We ran r2SCAN+D4 on CsSc(SeO3)2 (space group Pnma) and found that its unit-cell edge length a is 17.473 Å, its unit-cell parameter b is 5.621 Å and its lattice parameter c is 6.932 Å. In experiments on CsSc(SeO3)2 (Pnma), a = 17.48, b = 5.604, c = 6.992 Å (298 K, diffraction, on the paper's own axes).
We ran optB86b-vdW on Ru2USi2 (space group #139) and found that its unit-cell edge length a is 4.134 Å and its lattice parameter c is 9.514 Å. In the lab, it shows a = 4.124, c = 9.582 Å (body-centred tetragonal, 4.2 K, quoted earlier experiment).
When B1 ZrC is calculated with revPBE+D3, the unit-cell edge length a is 4.658 Å. Experimentally, ZrC (Fm-3m) has a = 4.688 Å.
We ran SCAN on GaPd2 (space group #62) and found that its unit-cell edge length a is 5.521 Å, its unit-cell parameter b is 4.039 Å and its lattice parameter c is 7.764 Å. In the lab, GaPd2 (Pnma) shows a = 5.493, b = 4.064, c = 7.814 Å (diffraction, on the paper's own axes).
When ThSi (space group #62) is calculated with r²SCAN, the unit-cell edge length a is 7.978 Å and the unit-cell parameter b is 4.134 Å. Experimentally, ThSi (Pnma) has a = 7.88, b = 4.15, c = 5.89 Å (diffraction, on the paper's own axes).
When zinc-blende InP (space group #216) is calculated with r2SCAN0, the unit-cell edge length a is 5.874 Å. As measured, it has a = 5.87 Å (300 K).
When In4P6S18 (space group #14) is calculated with revTPSS (remark: it relaxed far from the starting structure), the unit-cell edge length a is 8.340 Å, the unit-cell parameter b is 10.581 Å, the lattice parameter c is 18.341 Å and the unit cell parameter beta is 104.59 °.
When GaBa2Se4 (space group #14) is calculated with revPBE, the unit-cell edge length a is 13.516 Å, the unit-cell parameter b is 6.597 Å, the lattice parameter c is 21.363 Å and the unit cell parameter beta is 104.20 °. Measurements on GaBa2Se4 (P21/c) find a = 13.239, b = 6.431, c = 20.643 Å (single crystal, single-crystal X-ray diffraction, on the paper's own axes).